With PBEsol, we obtain for SnMnAgTlCl6 (space group R3, #146) a cell volume per atom of 25.7 Å^3/atom.
With r2SCAN, we obtain for ordered Ga0.5Al0.5N (space group C2/m, #12) a cell volume per atom of 11.7 Å^3/atom.
Calculations on BiScMg2O6 (space group R3, #146) with HSEsol yield a calculated band-gap energy of 3.81 eV.
With rMS-RPBEl, we obtain for AgAu2Sb (space group P4/mmm, #123) a cell volume per atom of 21.5 Å^3/atom.
Calculations on Ba4PI5 (space group Immm, #71) with r2SCAN yield a ρ_calc of 4.315 g cm⁻³, a nearest-neighbor distance averaged over all atoms of 3.377 Å, a lattice parameter a of 5.000 Å, a b of 9.291 Å, a lattice parameter c of 20.12 Å and a mean bond length between the P site and its 6 nearest neighbours of 3.297 Å.
Calculations on ZrVCN (space group R3m, #160) with rVV10 yield an electronic DOS in a window of about ±0.2 eV centered on the Fermi energy of 0.464 states/eV per atom and a Fermi velocity averaged over the Fermi surface of 3.863 10⁵ m/s.
In experiments on C6H5NO3 (P21/m) at ambient pressure, the volume is 9.91 Å³/atom (125 K, diffraction). With r2SCAN+D3(BJ), we obtain for C6H5NO3 (space group P21/m) (at 1 GPa) a cell volume per atom of 9.0 Å^3/atom.
With HSE06, we obtain for Mg6BiSbN (space group F-43m) (+3% biaxial strain in the (001) plane, other dimensions held) a calculated band-gap energy of 0.00 eV.
With r2SCAN, we obtain for InRh2Pu2 (space group P4/mbm, #127) (+1.6% uniaxial strain along [100]) an electronic DOS in a window of about ±0.2 eV centered on the Fermi energy of 1.322 states/eV per atom, a near-E_F spin polarization of 69.35 % and a maximum local spin moment of 4.948 Bohr magnetons.
Calculations on C10H22MnN4O16P4 (space group P-1, #2) (at 2.5 GPa) with rVV10 yield a total magnetic moment per atom of 0.09 μB/atom.
Calculations on BiFe2AlO6 (space group P4/mmm) with HSEsol yield a calculated band-gap energy of 0.00 eV.
With rev-vdW-DF2, we obtain for Bi3S4 (space group C2/m) a calculated band-gap energy of 0.00 eV.